Computed values

| compound | space group | case | method | remark | result | experiment |
|---|---|---|---|---|---|---|
| Ru2B3 | P6_3/mmc, hexagonal | Au_Ru defect, 1-in-16 replacement | r²SCAN+SOC | doubtful: it includes the strain energy of another functional's geometry | substitution energy 4.07 eV | - |
| MnCl4 | C2/c, monoclinic | Cl_i× defect, 30 atoms per supercell | rVV10 | - | M_tot per cell 19 Bohr magnetons; largest atomic spin magnetic moment 3.432 Bohr magnetons | - |
| MnFe3PtPd | - | slab model of the (110) surface, thickness t ≈ 8 Å (ordered-cell indices), Ni substitution at the outermost Mn sites | DFT (PBEsol) | - | mean nearest-neighbour distance 2.508 Å; thickness excluding van der Waals radii 6.509 Å; distance from a substituent to the closest unsubstituted atom of the slab 2.474 Å | - |
| Sr2Pd3GaGe4 | C222, orthorhombic | - | N12 | - | DOS within ~0.4 eV of EF 0.427 states/eV per atom | - |
| AgH3NBr | P2_1/m, monoclinic | (0 1 0)-oriented surface, 11.8 Å thick | HSE06 hybrid DFT | - | γ_surf 0.07 J m-2 | - |
| Bi4Si3O12 | I-43d | Re substituting for Si, 1 in 6 | revM11 | doubtful | calculated maximum bandgap in the neighbourhood of the Fermi energy 7.524 eV | undoped Bi4Si3O12 (I-43d): optical gap 4.35 eV (single crystal, transmission cut-off wavelength) |
| HfZrS2Se2 | Cm, monoclinic | - | vdW-DF3-opt2 | - | calculated Eg 0.63 eV | - |
| La2GeI2 | R-3m, rhombohedral | 2D sheet, 3-layer slab | HISS | - | electron band mass 0.27 m_0 | - |
| TaNb2VN4 | P-6m2, hexagonal | (11-20)-oriented surface, 7.2 Å thick | DFT (PBEsol) | - | mean nearest-neighbour distance 2.068 Å; z_max − z_min of the slab's atomic positions 5.694 Å; min. internuclear distance 1.911 Å | - |
| RaSr3S4 | Cmmm, orthorhombic | - | r2SCAN meta-GGA | - | a-axis length 8.781 Å; cell length b 12.40 Å; c lattice constant 4.374 Å | - |
| Sc6SiS5 | C2/m, monoclinic | - | DFT (PBEsol) | - | enthalpy of formation -1.83 eV per atom | - |
| Ba4SnGeP4 | P2_1, monoclinic | - | PET-MAD-S 1.6 (machine-learned potential) | - | K0 38 GPa | - |
| Ge3Sb2Se2Te4 | Cm, monoclinic | Se_Ge× defect (site 2 of 3), vs. pure elements, 33 atoms/cell | r²SCAN+rVV10 | - | energy of formation 1.05 eV | - |
| NiAuSn6 | C2/m, monoclinic | - | r2SCAN meta-GGA | - | average volume per atom 25.8 A^3/atom | - |
| DyMoB4 | Pbam, orthorhombic | (0 1 0)-oriented surface, 5.8 Å thick | DFT (PBEsol) | - | γ_surf 2.87 J m-2 | - |
| SrCaRhGa | R3m, rhombohedral | (11-20)-oriented surface, 6.4 Å thick | r2SCAN meta-GGA | - | mean nearest-neighbour distance 2.721 Å; z_max − z_min of the slab's atomic positions 4.494 Å; min. internuclear distance 2.358 Å | - |